Compound  Symmetry  System  Method  Result  experimental value
VPtSSe3  P3m1  (0001) plane strained biaxially by -4.5%, remaining dimensions unchanged  PBE+D3(BJ)  magnetization M 0.18 Bohr magnetons per atom  -
Hf3Ti4N7 (hafnium titanium nitride)  R-3m  -  PBE  cell parameter a 3.102 Å; unit-cell edge length c 53.00 Å; mass density 9.305 g/cm³; mean nearest-neighbour (NN) spacing 2.184 Å; minimum first-shell coordination distance d_min of Ti 2.147 Å; maximum distance from Ti to its first-shell neighbors 2.178 Å  -
Zr4Se4TeS3  -  sheet  PBEsol  cell parameter a 7.437 Å; mean nearest-neighbour (NN) spacing 2.613 Å; z_max − z_min of the atomic positions 3.514 Å  -
Hf2ZrSiO8  Amm2  -  PBE  mean atomic volume 11.2 Å3/atom  -
SnPbSi2Ge4  Fmm2  -1.5% (001) biaxial strain  rSCAN  density of states N(E) averaged over approximately E_F ± 0.2 eV 0.022 states/eV per atom  -
BN (boron nitride)  P-6m2  -  LDA  mean atomic volume 8.6 Å3/atom  BN (F-43m): volume 5.91 Å³/atom (diffraction)
SrTiO3 (STO)  R3m  -  PET-OMAD-S (machine-learned potential)  mean atomic volume 11.8 Å3/atom  SrTiO3 (Pm-3m): volume 11.91 Å³/atom (diffraction)
CdZnSSe  Cm  -1.5% biaxial strain in the (010) plane  HSE06@PBE  theoretical minimum direct band gap 2.049 eV  Cd0.5Zn0.5S0.5Se0.5 (wurtzite, P63mc): band gap 2.43 eV (film, 300 K, optical transmission)